Within r2SCAN, monoclinic YAu4 (C2/m) is found to have a cell parameter a of 9.533 Å, a b-axis lattice constant of 4.202 Å and a unit-cell parameter c of 6.719 Å.

Ba_Sr in rhombohedral Sr2Pd6BSi (R-3m) (site fraction 1/8) was studied in r2SCAN, where its cell parameter a equals 5.940 Å, its unit-cell parameter c equals 17.88 Å, its average distance from the dopant site to its 22 nearest neighbors equals 3.557 Å and its change in average atomic volume equals 0.668 %.

Measurements on MnFeAs (P-62m) find a = 6.263, c = 3.544 Å (diffraction). Within PBEsol, hexagonal MnFeAs (P-62m) is found to have a cell parameter a of 6.203 Å and a unit-cell parameter c of 3.354 Å.

N_O in rhombohedral Ag2NiO2 (R-3m) (dopant: N, 12.5%) was studied in PBEsol, where its cell parameter a equals 2.853 Å, its unit-cell parameter c equals 24.82 Å, its average distance from the dopant site to its 3 nearest neighbors equals 1.891 Å and its change in average atomic volume equals -0.451 %.

Within r2SCAN, Rh_Ir in tetragonal Ir2CuZn5 (I4/mmm) (site fraction 1/8) is found to have a cell parameter a of 5.348 Å, a unit-cell parameter c of 7.427 Å, an average distance from the dopant site to its 12 nearest neighbors of 2.659 Å and a change in average atomic volume of -0.121 %.

Cu_Pt (site 3 of 3) in orthorhombic Y2TaPt4Ge3 (C222) (site fraction 1/12) was studied in r2SCAN, where its cell parameter a equals 5.836 Å, its b-axis lattice constant equals 5.881 Å, its unit-cell parameter c equals 10.81 Å, its average distance from the dopant site to its 5 nearest neighbors equals 2.472 Å and its change in average atomic volume equals -0.834 %.

Sr_Rb in rhombohedral CsRbAuCl (R3m) (site fraction 1/7) was studied in r2SCAN, where its cell parameter a equals 4.806 Å, its unit-cell parameter c equals 24.72 Å, its average distance from the dopant site to its 6 nearest neighbors equals 3.052 Å and its change in average atomic volume equals -2.204 %.

Fe_Co in tetragonal YCo2SiP (I4mm) (site fraction 1/10) was studied in PBEsol, where its cell parameter a equals 3.790 Å, its unit-cell parameter c equals 9.531 Å, its average distance from the dopant site to its 4 nearest neighbors equals 2.219 Å and its change in average atomic volume equals 0.009 %.

Within PBEsol, Be_Fe in rhombohedral diiron trioxide (R-3c) (dopant: Be, 12.5%) is found to have a cell parameter a of 4.703 Å, a unit-cell parameter c of 13.34 Å, an average distance from the dopant site to its 6 nearest neighbors of 2.005 Å and a change in average atomic volume of 0.641 %.

Experiment gives LaPO4 (P21/c) a = 6.839, b = 7.075, c = 6.508 Å (monazite, P21/n setting, powder XRD, on the paper's own axes). monazite lanthanum(III) phosphate was studied in HSE06, where its cell parameter a equals 6.497 Å, its b-axis lattice constant equals 7.103 Å, its unit-cell parameter c equals 8.274 Å and its lattice parameter β (conventional cell) equals 126.0 degrees.

In experiments on KSn2Se4 (Cm), a = 6.436, b = 18.934, c = 7.417 Å (crystal structure refinement, on the paper's own axes). In experiments on KSn2Se4 (monoclinic), the density is 4.38 g/cm³ (single crystal, calculated from X-ray cell). Within HSE06, monoclinic KSn2Se4 (Cm) is found to have a cell parameter a of 6.592 Å, a b-axis lattice constant of 19.21 Å, a unit-cell parameter c of 7.569 Å, a density of 4.123 g/cm3, a mean distance to the closest neighbouring atom of 2.638 Å and a lattice parameter β (conventional cell) of 95.18 degrees.

Within r2SCAN, Se substituting for C in V4AlC2 (Cmcm) (1 in 12) is found to have a cell parameter a of 3.078 Å, a b-axis lattice constant of 9.963 Å, a unit-cell parameter c of 10.63 Å, an average distance from the dopant site to its 6 nearest neighbors of 2.330 Å and a change in average atomic volume of 3.339 %.

Within r2SCAN, orthorhombic ZnSn4 (Ccce) is found to have a cell parameter a of 6.422 Å, a b-axis lattice constant of 12.01 Å, a unit-cell parameter c of 6.569 Å, a density of 7.084 g/cm3, a mean distance to the closest neighbouring atom of 2.881 Å and a shortest nearest-neighbor distance of 2.881 Å.

Li_Ge in scheelite-type hafnium germanate (site fraction 1/8) was studied in r2SCAN, where its cell parameter a equals 4.878 Å, its unit-cell parameter c equals 10.49 Å, its average distance from the dopant site to its 4 nearest neighbors equals 1.905 Å and its change in average atomic volume equals 0.748 %.

Within r2SCAN, hexagonal Zr3Ti3Ge2P (P-62m) is found to have a cell parameter a of 6.983 Å, a unit-cell parameter c of 3.737 Å, a density of 6.246 g/cm3, a mean distance to the closest neighbouring atom of 2.650 Å and an avg. distance from Ti to its 12 NNs of 2.899 Å.

Within rVV10, S_Cl (site 2 of 2) in triclinic Ti2HgCl4 (P-1) (site fraction 1/16) is found to have a cell parameter a of 3.311 Å, a b-axis lattice constant of 5.883 Å, a unit-cell parameter c of 9.229 Å, an average distance from the dopant site to its 3 nearest neighbors of 2.436 Å and a change in average atomic volume of 0.999 %.

hexagonal ordered Sc1.5In0.5N (P63/mmc) was studied in r2SCAN, where its cell parameter a equals 3.238 Å and its unit-cell parameter c equals 20.00 Å.

Within r2SCAN, ScAg3Al2 (P63/mmc) is found to have a cell parameter a of 4.485 Å and a unit-cell parameter c of 12.11 Å.

orthorhombic Sc6NiZn5 (Cmmm) was studied in r2SCAN, where its cell parameter a equals 4.671 Å, its b-axis lattice constant equals 13.98 Å, its unit-cell parameter c equals 6.596 Å, its density equals 5.051 g/cm3, its mean distance to the closest neighbouring atom equals 2.818 Å and its shortest nearest-neighbor distance equals 2.780 Å.

Within PBEsol, Co substituting for Mn in TiMn2Al (P4/mmm) (1 in 16) is found to have a cell parameter a of 4.076 Å, a unit-cell parameter c of 3.041 Å, an average distance from the dopant site to its 8 nearest neighbors of 2.525 Å and a change in average atomic volume of -0.611 %.

Within PBEsol, rhombohedral V3Cr3Ge2 (R32) is found to have a cell parameter a of 6.512 Å, a unit-cell parameter c of 7.986 Å, a density of 7.713 g/cm3, a mean distance to the closest neighbouring atom of 2.370 Å and a shortest nearest-neighbor distance of 2.303 Å.

Within r2SCAN, Sn substituting for Al (6-fold site) in Y3Ag2Al7 (C2/m) (1 in 21) is found to have a cell parameter a of 9.607 Å, a b-axis lattice constant of 5.546 Å, a unit-cell parameter c of 9.366 Å, an average distance from the dopant site to its 6 nearest neighbors of 2.832 Å and a change in average atomic volume of 0.967 %.

Within r2SCAN, orthorhombic Mn2FePt2Ni7 (Cmmm) is found to have a cell parameter a of 5.154 Å, a b-axis lattice constant of 15.50 Å and a unit-cell parameter c of 3.611 Å.

Within HSE06, monoclinic Ag2Zn2TeO6 (C2/m) is found to have a cell parameter a of 5.364 Å, a b-axis lattice constant of 9.219 Å, a unit-cell parameter c of 6.377 Å, a density of 6.079 g/cm3, a mean distance to the closest neighbouring atom of 1.989 Å and a lattice parameter β (conventional cell) of 99.01 degrees.

In_Cd in B2 TmCd (site fraction 1/16) was studied in PBEsol, where its cell parameter a equals 3.702 Å, its average distance from the dopant site to its 8 nearest neighbors equals 3.215 Å and its change in average atomic volume equals 0.152 %.

Within HSE06+D3, rhombohedral HfZrSnSe6 (R3) is found to have a cell parameter a of 6.553 Å, a unit-cell parameter c of 19.19 Å, a density of 6.021 g/cm3, a mean distance to the closest neighbouring atom of 2.676 Å and an average interlayer spacing of 6.396 Å.

Cd substituting for Mo in MoAl5 (R-3c) (1 in 8) was studied in r2SCAN, where its cell parameter a equals 4.909 Å, its unit-cell parameter c equals 26.53 Å, its average distance from the dopant site to its 12 nearest neighbors equals 2.873 Å and its change in average atomic volume equals 1.530 %.

Experiment gives Ta3N5 (Cmcm) a = 3.893, b = 10.264, c = 10.264 Å (diffraction, on the paper's own axes) and a density of 9.85 g/cm³. Ta3N5 (Cmcm) was studied in r2SCAN, where its cell parameter a equals 3.880 Å, its b-axis lattice constant equals 10.28 Å, its unit-cell parameter c equals 10.31 Å, its density equals 9.902 g/cm3, its mean distance to the closest neighbouring atom equals 1.998 Å and its avg. distance from Ta to its 6 NNs equals 2.090 Å.

As substituting for P in Cs2PSe5 (P-1) (1 in 4) was studied in r2SCAN, where its cell parameter a equals 7.514 Å, its b-axis lattice constant equals 7.625 Å, its unit-cell parameter c equals 10.35 Å, its average distance from the dopant site to its 4 nearest neighbors equals 2.338 Å and its change in average atomic volume equals 0.514 %.

Au_Pd in hexagonal Zr2PdAl3 (P63/mmc) (site fraction 1/6) was studied in r2SCAN, where its cell parameter a equals 5.355 Å, its unit-cell parameter c equals 8.377 Å, its average distance from the dopant site to its 6 nearest neighbors equals 2.662 Å and its change in average atomic volume equals 0.351 %.

Within r2SCAN+D3(BJ), trigonal Sb3Te2S (P-3m1) is found to have a cell parameter a of 4.176 Å and a unit-cell parameter c of 23.87 Å.

Si substituting for As in BaTiAs2O8 (C2/m) (1 in 8) was studied in HSE06, where its cell parameter a equals 8.527 Å, its b-axis lattice constant equals 5.430 Å, its unit-cell parameter c equals 7.792 Å, its average distance from the dopant site to its 4 nearest neighbors equals 1.628 Å and its change in average atomic volume equals -0.014 %.